Calculations on Nb₄Ta₃P₇ in No. 12 with MS2 yield a density of states within about 0.4 eV of the Fermi energy of 0.410 states/eV per atom.
Calculations on AlTiLa₂S₆ in No. 123 with r²SCAN yield an electronic density of states at the Fermi level N(EF) of 0.423 states/eV per atom.
Calculations on a 2D sheet of PtTiSe₂Te₂ (uniaxial ε = +2% along the shortest lattice translation) with GGA-PBEsol yield a computed energy gap of 0.00 eV.
Calculations on LiH in No. 225 ((111)-plane biaxial strain: -3.6%, cell clamped out of plane) with MACE-MPA-0 (machine-learned potential) yield an energy relative to the unstrained structure of 9.023 meV per atom and an avg. in-plane stress (+ = tension) of -5.693 GPa.
With vdW-DF-cx, we obtain for ZnHgMg₂Se₄ in No. 99 (remark: doubtful: it relaxed to a cell whose proportions differ from the given one's by over 8%) a density of states within about 0.2 eV of the Fermi energy of 0.090 states/eV per atom.
With mBJ, we obtain for AlN in F-43m a computed direct band gap of 5.255 eV. Experiment gives AlN (F-43m) a smallest direct gap of 5.93 eV (film, spectroscopic ellipsometry).
Calculations on NbCr₃N₄ in No. 123 with GGA-PBE (remark: doubtful) yield a largest on-site spin moment of 2.291 Bohr magnetons.
Calculations on Pb4SnSe5 in R-3m (on the lattice of Pb4SnS5) with GGA-PBEsol yield an average nearest-neighbor distance of 2.927 Å and a mean distance d_avg of the 6 nearest atoms from the Se site of 2.935 Å.
Calculations on Sn4S5Se3 in P3m1 with MACE-MPA-0+D3(BJ) (machine-learned potential) yield an elastic stiffness coefficient c44 of 9.76 GPa and a VRH Poisson's ratio of 0.253.
With MACE-MPA-0 (machine-learned potential), we obtain for Ti₂NbHfO₈ in No. 35 (+1% [100] uniaxial strain) an energy relative to the unstrained structure of 1.050 meV per atom and a tension-positive uniaxial stress of 2.872 GPa.
With PBE+D3, we obtain for Cd₄Be₃SeTe₆ in No. 8 a directional harmonic mean hole mass ⟨1/mh*⟩⁻¹ of 0.297 m_0.
With r²SCAN, we obtain for Nb₂AsP in No. 187 a density of states within about 0.2 eV of the Fermi energy of 0.203 states/eV per atom and an average Fermi velocity of 3.398 10⁵ m/s.